According to SevenNet-0 (machine-learned potential), rock-salt TiN (Fm-3m) (under uniaxial strain of -3.6% in the [110] direction) has a lowest optical phonon at the zone centre (negative if imaginary) of 487.5 cm⁻¹.
According to PET-MAD-S 1.6+D3(BJ) (machine-learned potential), ordered Ga0.5Al0.5P (P3m1) has a lowest optical phonon at the zone centre (negative if imaginary) of 95.85 cm⁻¹, a mean lattice thermal conductivity at 300 K of 58.83 W/(m K), a lattice thermal conductivity across the c axis at 300 K of 63.55 W/(m K), a lattice thermal conductivity along the c axis at 300 K of 49.39 W/(m K) and a mean lattice thermal conductivity at 300 K with a single isotope of each element of 60.26 W/(m K).
According to PBEsol, 3R-CaSi2 (R-3m) (-2.4% uniaxial strain along [11-20]) (remark: doubtful: the k-mesh, or the interpolation on it, may be too coarse) has an electron-phonon coupling constant λ of 0.159.
At the r2SCAN level, HfTi3Al2C2 (P3m1) (remark: without LO-TO splitting) shows a highest zone-center phonon of 636 cm⁻¹.
According to r2SCAN, B1 NbC (remark: doubtful) has a density of states within about 0.4 eV of the Fermi level of 0.342 states/eV per atom.
At the LDA level, YPt2 (Fd-3m) shows a volume of 17.8 Å³ per atom. In experiments on YPt2 (Fd-3m), the volume is 18.12 Å³/atom (diffraction).
According to PBEsol, RbYS2 (R-3m) has a calculated smallest direct gap of 2.832 eV.
At the PBEsol level, PbMgSe2 (R-3m) shows a shear modulus (Hill average) of 30.69 GPa, a Young's modulus (Hill average) of 78.50 GPa, an elastic constant C11 of 93.65 GPa, an elastic constant C12 of 36.65 GPa and an elastic constant C13 of 44.00 GPa.
At the PBEsol level, ordered Ta0.5Nb0.5C (P-6m2) shows a formation energy of -0.44 eV per atom.
At the LDA level, cubic Rb2S (pressure: 2 GPa) shows a volume of 32.8 Å³ per atom. As measured, Rb2S (Fm-3m) at ambient pressure has a volume of 37.31 Å³/atom (diffraction).
At the PW91 level, TaRhAl2 (P4/mmm) shows a calculated band gap of 0.00 eV.
According to PET-OMAD-S (machine-learned potential), BaTiF6 (R-3m) (fixed BaGeF6 cell) has an elastic constant C44 of 18.31 GPa, a Poisson's ratio (Hill average) of 0.309, a longitudinal speed of sound in a polycrystal of 4.705 km/s, a transverse speed of sound in a polycrystal of 2.474 km/s and an elastic Debye temperature of 343.4 K.
According to PBEsol, vacancy-ordered double perovskite Cs2WCl6 (Fm-3m) has a volume of 28.9 Å³ per atom. In the lab, it shows a volume of 29.87 Å³/atom (293 K, diffraction).
According to CHGNet 0.3.0 (machine-learned potential), hcp Sr (P63/mmc) (remark: without LO-TO splitting) has a highest zone-center phonon of 87 cm⁻¹.
According to PBEsol, Be5Pt (F-43m) has a formation energy of -0.48 eV per atom.
At the PBEsol level, α-Al shows an elastic constant C44 of 38.77 GPa, a Poisson's ratio (Hill average) of 0.317, a longitudinal speed of sound in a polycrystal of 6.831 km/s, a transverse speed of sound in a polycrystal of 3.537 km/s and an elastic Debye temperature of 466.0 K. Experiment gives it a C44 of 28.4 GPa (fcc, single crystal, 298 K), a Poisson's ratio of 0.34 (bulk), a longitudinal speed of sound of 6.42 km/s (298 K, rolled), a transverse speed of sound of 3040 m/s (298 K, rolled) and a Debye temperature of 428 K (referred to 0 K).
According to EAM (force field), AlTi (P6_3/mmc) has an elastic constant C44 of 17.74 GPa, a Poisson's ratio (Hill average) of 0.319, a longitudinal speed of sound in a polycrystal of 4.998 km/s, a transverse speed of sound in a polycrystal of 2.578 km/s and an elastic Debye temperature of 331.2 K. In the lab, AlTi (γ, P4/mmm) shows a Poisson's ratio of 0.238.
According to PBEsol, HfTa3Al2C2 (P3m1) (remark: without LO-TO splitting) has a highest zone-center phonon of 671 cm⁻¹.
At the GW (G0W0 from PBE) level, diamond cubic Si (Fd-3m) shows a calculated band gap of 1.07 eV. Measurements on Si (Fd-3m) find a band gap of 1.11 eV (298 K).
According to PBEsol, antifluorite Li2Se (Fm-3m) (pressure: 3 GPa) has an elastic constant C44 of 32.79 GPa, a Poisson's ratio (Hill average) of 0.237, a longitudinal speed of sound in a polycrystal of 5.230 km/s, a transverse speed of sound in a polycrystal of 3.070 km/s and an elastic Debye temperature of 400.3 K.
According to PBEsol, W5Mo3 (R32) has a volume of 15.8 Å³ per atom.
At the r2SCAN level, CuAl (P63/mmc) shows a resistivity times mean free path, ρλ (mean over directions) of 10.27 10⁻¹⁶ Ω m², a resistivity times mean free path, ρλ (in the basal plane) of 10.05 10⁻¹⁶ Ω m², a resistivity times mean free path, ρλ (along c) of 10.74 10⁻¹⁶ Ω m², a Poisson's ratio (Hill average) of 0.317, a longitudinal speed of sound in a polycrystal of 5.827 km/s and a transverse speed of sound in a polycrystal of 3.015 km/s.
According to r2SCAN, Cs3RbH4 (Pm-3m) has a volume of 31.1 Å³ per atom.
At the PBEsol level, TiAlN2 (P4/mmm) shows an elastic constant C13 of 155.8 GPa, an elastic constant C33 of 460.2 GPa, an elastic constant C44 of 195.8 GPa, a Poisson's ratio (Hill average) of 0.213, a longitudinal speed of sound in a polycrystal of 10.56 km/s and a transverse speed of sound in a polycrystal of 6.378 km/s.